DFT results

Al7MoPt3W (space group P312, #149) (-3% equibiaxial strain in (11-20)) was studied in r2SCAN, where its volume per atom equals 15 Å^3/atom.
Within PBE, TiNbO4 (space group Pmn21) is found to have an a of 2.976 Å, a unit-cell edge length b of 9.566 Å, a lattice parameter c of 4.785 Å, a density of 4.991 g/cm^3, an average nearest-neighbor distance ⟨dNN⟩ of 1.988 Å and a minimum nearest-neighbour distance for Nb of 1.990 Å.
cubic O3SrTi (space group Pm-3m, #221) (-1.6% [111] uniaxial strain) was studied in PET-OMAD-S (machine-learned potential) (remark: without LO-TO splitting), where its highest-frequency Γ mode without LO–TO splitting equals 535 1/cm. As measured, unstrained O3SrTi (cubic perovskite, Pm-3m) has a highest zone-centre phonon of 546 cm⁻¹ (earlier experimental reports).
Within PBE, AlB2-type B2Y (+1.5% [1-100] uniaxial strain) is found to have an electronic density of states near the Fermi level (within about 0.2 eV) of 0.311 states/eV per atom and a ⟨vF⟩ of 6.140 10⁵ m/s.
HgSSeZn (space group R3m, #160) was studied in SevenNet-l3i5+D3(BJ) (machine-learned potential), where its C44 equals 11.93 GPa, its Poisson's ratio (Hill) equals 0.386, its polycrystalline longitudinal sound velocity equals 3.387 km s⁻¹, its speed of sound (shear waves, polycrystal) equals 1.462 km s⁻¹ and its Debye temperature from elastic wave velocities equals 170.2 K.
Br5Cl3Zr2 (space group P1, #1) (ε_biax = +2.4% in the (010) plane, all other strains zero) was studied in PBE+D3(BJ) (remark: doubtful), where its directionally averaged hole effective mass (harmonic mean) equals 1.888 m_0.
CF3RbSe (space group P2_1/c, #14) was studied in PBEsol (remark: doubtful), where its unit-cell edge length b equals 9.528 Å.
Within MACE-MPA-0 (machine-learned potential), AuGaTe2 (space group C2/m) (remark: without LO-TO splitting) is found to have a highest-frequency Γ mode without LO–TO splitting of 116 1/cm.
Within r2SCAN, cubic BaO3Ti (-3.6% [110] uniaxial strain) (remark: doubtful) is found to have a directionally averaged hole effective mass (harmonic mean) of 0.601 m_0.
SnGeBi4Se8 (space group C2/m) was studied in LDA, where its calculated E_gap equals 0.2 eV.
Within PET-OMat-S (machine-learned potential), As2In6NPSb2 (space group Cm, #8) is found to have a volume per atom of 28 Å^3/atom.
Within r²SCAN+D3(BJ), Al2CS (space group R3m, #160) is found to have a directionally averaged hole effective mass (harmonic mean) of 0.504 m_0.
Cd2SeS (space group P-4m2) was studied in HSE06, where its calculated E_gap equals 1.8 eV.
Ge2PbS3 (space group P-3m1, #164) was studied in PET-MAD-S 1.6 (machine-learned potential) (remark: without LO-TO splitting), where its highest-frequency Γ mode without LO–TO splitting equals 251 1/cm.
β-Si3N4 (space group P63/m) (+1.6% biaxial strain in the (0001) plane, other dimensions held) was studied in PBEsol, where its average nearest-neighbor distance ⟨dNN⟩ equals 1.754 Å, its shortest N–neighbor distance in the first coordination shell equals 1.753 Å and its maximum distance from N to its first-shell neighbors equals 1.763 Å.
Within PBE+D3(BJ), MoReS8Sn2 (space group P3m1, #156) (+3% equibiaxial strain in (0001)) is found to have an electronic density of states near the Fermi level (within about 0.4 eV) of 0.222 states/eV per atom, an elastic strain energy of 25.12 meV per atom and a mean in-plane stress (negative in compression) of 6.510 GPa.